Computed values

## SnSi6C (Pm)
PET-OMat-S (machine-learned potential) results
average volume per atom: 18.8 Å3/atom

## Al3As2N (Cmc2_1)
GGA-PBEsol results
bulk modulus K: 101 GPa

## CdAlAsS (R3m), on the lattice of CdGaAsS
r²SCAN results
softest optical mode frequency at q = 0 (negative if unstable): 58.57 1/cm

## Co3V (Pm-3m)
LDA results
softest optical mode frequency at q = 0 (negative if unstable): 213.0 1/cm

## Al5Ti3 (Pmm2)
GGA-PBEsol results
near-Fermi-level density of states (DOS, window half-width ≈ 0.2 eV): 0.892 states/eV per atom

## CuGaC4N4 (P-43m), +1.5% uniaxial strain along [111], other dimensions held
r²SCAN results
E_strain: 0.866 meV per atom
uniaxial stress σ (positive in tension): 0.944 GPa

## TiNbGaAl (Pmmm), -2% biaxial strain in the (100) plane
vdW-DF3-opt2 results
near-Fermi-level density of states (DOS, window half-width ≈ 0.2 eV): 0.566 states/eV per atom
average Fermi velocity: 4.727 10⁵ m/s
E_strain: 4.443 meV per atom
avg. in-plane stress (+ = tension): -2.347 GPa

## Ag2GeMoN4 (I-4)
GGA-PBEsol results
average volume per atom: 13.3 Å3/atom

## zirconium dialuminide (P6/mmm)
HISS results
average volume per atom: 17.8 Å3/atom

## GaInAg2S4 (I-42m)
r²SCAN results
softest optical mode frequency at q = 0 (negative if unstable): 43.07 1/cm
mean phonon thermal conductivity κ_ph at a temperature of 300 K: 1.287 W/mK
lattice thermal conductivity κ_⊥ (normal to c) at 300 K: 1.539 W/mK
κ_l,avg (300 K, no isotope scattering): 1.292 W/mK

## ZrKF5 (Immm), (001) in-plane biaxial strain of -1.5%, no out-of-plane cell relaxation
r2SCAN+SOC results
E_strain: 3.365 meV per atom
avg. in-plane stress (+ = tension): -1.866 GPa

## Li2CsAs (R-3m)
GGA-PBEsol results
effective mass of electrons: 0.20 m0

## Mg5SSeTe3 (R3m), +0.8% uniaxial strain along [0001]
LDA results
average volume per atom: 29.4 Å3/atom

## Na2KSb (Fm-3m)
GGA-PBEsol results
softest optical mode frequency at q = 0 (negative if unstable): 91.40 1/cm
mean phonon thermal conductivity κ_ph at a temperature of 300 K: 1.164 W/mK
κ_l,avg (300 K, no isotope scattering): 1.165 W/mK

## Rb2CsIrO6 (Fm-3m)
evGW0@PBEsol results
calculated bandgap energy: 2.32 eV

## AlSc6N7 (Immm), +1.6% isotropic strain within the (001) plane
HSE results
maximum distance from N to its first-shell neighbors: 2.268 angstrom
out-of-plane strain ε_⊥ for the (001) orientation: -0.636 %

## Y3Si2N3O4 (I-4m2)
HSE results
formation energy from the elements: -2.36 eV/atom

## PbZr2HfO8 (I-42m), at a pressure of 7.5 GPa
r2SCAN+rVV10 results
average volume per atom: 11.2 Å3/atom

## cuprite (dicopper oxide)
LDA results
remark: without LO-TO splitting
maximum zone-center phonon frequency (no LO-TO splitting): 680 1/cm
measured: highest zone-centre phonon 605 cm⁻¹ (cuprite, single crystal, infrared reflectance with Kramers-Kronig transformation)

## C5Ge3Si2 (R3m)
GGA-PBEsol results
average volume per atom: 11.2 Å3/atom

## 2H-molybdenum ditelluride (P6_3/mmc)
vdW-DF-cx results
calculated E_g^dir: 0.996 eV
measured: smallest direct gap 1.03 eV (room-temperature photoluminescence)

## Cu2Y2Te3S (Cm)
r²SCAN results
direction-averaged hole mass m_h (harmonic mean): 0.254 m0
shear modulus (VRH average): 30.51 GPa
Young's modulus (Voigt–Reuss–Hill average): 77.87 GPa
max. Γ phonon freq. (computed cell): 277.7 1/cm
mixing energy relative to YCuS2 and YCuTe2 in the P3m1 structure: 52.28 meV per atom
polycrystalline Poisson's ratio ν (Hill average): 0.276

## Rb2SnBr6 (I4/m)
TASK results
calculated bandgap energy: 2.40 eV

## molybdic oxide (P6_3), (10-10) in-plane biaxial strain of +2.4%, no out-of-plane cell relaxation
r²SCAN results
ε(0): 13.2
measured: unstrained MoO3 (phase not stated): static permittivity 12 (77 K, at 10 kHz)